Simulation summary

4H-SnS₂ (P6₃mc, no. 186), pressure: 2 GPa by r2SCAN+rVV10 → calculated lowest direct band-gap energy E_dir 1.755 eV [measured: SnS2 (P-3m1) at ambient pressure: smallest direct gap 2.88 eV (optical measurement)]